TiRuTe (titanium ruthenium telluride) in #216, +4.5% biaxial strain in the (111) plane, other dimensions held by PBEsol (remark: doubtful) → electron effective mass m* 0.36 mₑ
HfZrO4 in P21/m by PBEsol → electron effective mass m* 0.84 mₑ
Sb2O3 in #227 by PET-OMAD-S+D3(BJ) (machine-learned potential) → volume per atom 16 Å^3/atom [measured: volume 17.17 Å³/atom (diffraction)]
MgO (magnesium oxide) in #216 by PBE → calculated minimum vertical band gap 3.619 eV [measured: MgO (Fm-3m): band gap 7.8 eV]
In2GaAlO6 (indium gallium aluminum oxide) in #187 by PBEsol → K_0 191 GPa
Fe-Pt-Ni compound FePtNi4 in #156, +1% biaxial strain in the (0001) plane, other dimensions held by PBEsol → ⟨d_NN⟩ 2.474 Å, smallest first-neighbour distance of nickel 2.440 Å, maximum first-shell Ni–neighbour separation r_max 2.675 Å
spinel Sn3N4 by HSE06@PBE → calculated bandgap energy 1.6 eV [measured: band gap 1.6 eV (powder, soft X-ray absorption and emission spectroscopy)]
villiaumite (NaF), +2% biaxial strain in the (001) plane by PBE → calculated bandgap energy 5.9 eV [measured: unstrained NaF (Fm-3m): band gap 11.5 eV]
TlGaTe2 (thallium gallium telluride) in #166 by PBEsol → ΔE_f -0.2 eV per atom
Ga8Se7S in P3m1 by PBE+D3(BJ) → electron effective mass m* 0.13 mₑ
In2Ga3PSb4 in #160 by PET-MAD-S 1.6 (machine-learned potential) → C44 23.58 GPa, Poisson's ratio (Hill) 0.274, empirically predicted hardness H_V 3.817 GPa, polycrystalline P-wave velocity 3.885 km s⁻¹, isotropic aggregate V_S 2.169 km s⁻¹, Debye temperature from elastic wave velocities 232.5 K
cubic RbNiF3 in Pm-3m by PBEsol+U → maximum local spin moment 1.792 Bohr magnetons